MACE-MPA-0 (a learned potential that was trained on PBE), at its own relaxed structure and not DFT's gives tetragonal SrC₂ an enthalpy of formation of 0.03 eV/atom. When it is measured, the formation enthalpy is -18 kcal/mol (298 K).
revPBE predicts that Na3VB6O13 [P212121] (remark: it relaxed far from the starting structure) has a V/N of 11.8 Å³/atom. Experimentally, it has a volume of 10.77 Å³/atom (273 K, diffraction).